Calculated properties

We ran PBEsol on monoclinic AuPtSr$_8$ [#12] and found that its ΔH$_f$ is -0.35 eV atom⁻¹. When trigonal ordered Mg$_{0.25}$Zn$_{0.75}$S [#156] is calculated with PET-OMat-S (machine-learned potential), the average lattice thermal conductivity at room temperature is 14.94 W/(m·K), the κ$_L$ (⊥ c, 300 K) is 16.88 W/(m·K), the κ$_{ph}$ ∥ c at room temperature is 11.06 W/(m·K) and the average κ$_L$ at room temperature (isotopically pure) is 15.51 W/(m·K). We ran r2SCAN+rVV10 on rhombohedral Ba$_3$Sb$_2$S$_4$Te$_2$ [#166] and found that its mean atomic volume is 31.4 Å3/atom. We ran LDA on TiNbTa4 [F-43m] and found that its mean atomic volume is 17.9 Å3/atom. We ran SevenNet-0 (machine-learned potential) on cubic AlScYIn [#216] (remark: without LO-TO splitting) and found that its highest optical phonon frequency at Γ is 171 1/cm. We ran WC on monoclinic CdZnAs$_2$O$_7$ [#9] (remark: doubtful: it includes the strain energy of another functional's geometry) and found that its mixing enthalpy with respect to C2/c Zn$_2$As$_2$O$_7$ and C2/c Cd$_2$As$_2$O$_7$ is 3.924 meV/atom. When tetragonal ordered Cs$_{0.5}$Li$_{0.5}$I [#129] is calculated with optB86b-vdW, the calculated min. direct gap is 4.008 eV. When rhombohedral Y$_2$MgSiO$_6$ [#148] is calculated with HSE06+BSE, the E$_B$ of the lowest-lying direct exciton is 0.645 eV, the lowest dipole-allowed exciton energy is 6.394 eV and the index of refraction n at a wavelength of 589 nm accounting for electron-hole attraction is 1.987. Experiment gives S (Fddd) at ambient pressure a band gap of 2.65 eV (298 K). When orthorhombic S [#67] (under 0.5 GPa pressure) is calculated with r2SCAN+D3(BJ), the calculated band gap is 1.12 eV. When trigonal PtZrHfS$_6$ [#156] ((0001) in-plane biaxial strain of +2.25%, no out-of-plane cell relaxation) is calculated with r2SCAN+D3(BJ) (remark: without LO-TO splitting), the highest optical phonon frequency at Γ is 342 1/cm. We ran SevenNet-0 (machine-learned potential) on trigonal NbTiZr$_4$N$_6$ [#156] and found that its second-order elastic constant C$_{44}$ is 127.8 GPa, its Poisson's ratio (Voigt–Reuss–Hill average) is 0.344, its longitudinal sound velocity v$_l$ (polycrystalline) is 7.407 km/s, its isotropic aggregate V$_S$ is 3.610 km/s and its Debye temperature from elastic constants is 532.6 K. When BiSb3O6 [Pc] is calculated with r2SCAN+D3(BJ), the average electron effective mass is 0.55 m_0. When trigonal Ba$_2$BO$_3$Br [#150] is calculated with optB88-vdW, the ΔH$_f$ is -3.04 eV atom⁻¹. We ran rVV10 on trigonal Pt$_2$HfS$_5$Se [#156] and found that its average electron effective mass is 0.48 m_0. When GaAl2B2Sb5 [R3m] is calculated with vdW-DF2, the minimum optical phonon frequency ω$_{min}$ at the Γ point (imaginary modes negative) is 36.77 1/cm. We ran GW (G0W0 from r2SCAN) on monoclinic Sr$_2$H$_4$SeS$_3$ [#8] (-3% [001] uniaxial strain, lateral dimensions fixed) and found that its calculated band gap is 5.41 eV. We ran r2SCANh on orthorhombic AgYSSe [#35] and found that its calculated min. direct gap is 1.918 eV. We ran OFR2 on rhombohedral ScNaTe$_2$ [#166] and found that its calculated min. direct gap is 1.419 eV. When monoclinic LiO$_8$ [#8] is calculated with r2SCAN (remark: doubtful: the cells may differ in a second way, such as a distortion that only some of them made, so their differences needn't come from the stated change), the minimum optical phonon frequency ω$_{min}$ at the Γ point (imaginary modes negative) is -46.42 1/cm. When tetragonal Ta$_2$YGe$_2$ [#139] is calculated with MACE-MPA-0 (machine-learned potential) (remark: without LO-TO splitting), the highest optical phonon frequency at Γ is 221 1/cm. We ran PET-OMAD-S (machine-learned potential) on rhombohedral ordered GaP$_{0.25}$Sb$_{0.75}$ [#160] and found that its mean atomic volume is 26.3 Å3/atom. Experimentally, Ga2PAs (alloy, F-43m) has a band gap of 2.0 eV (300 K). We ran TPSSh on Ga2PAs [C2/m] and found that its calculated band gap is 1.02 eV. When Hf2Ti2CN3 [P4mm] is calculated with BLYP, the mean atomic volume is 11.4 Å3/atom. When monoclinic Sr$_2$As$_2$O$_2$TeSe$_2$ [#12] is calculated with PBEsol (remark: doubtful), the ⟨ε$_∞$⟩ is 14.63 and the n$_{avg}$ (long-wavelength limit, mean over directions) is 3.825.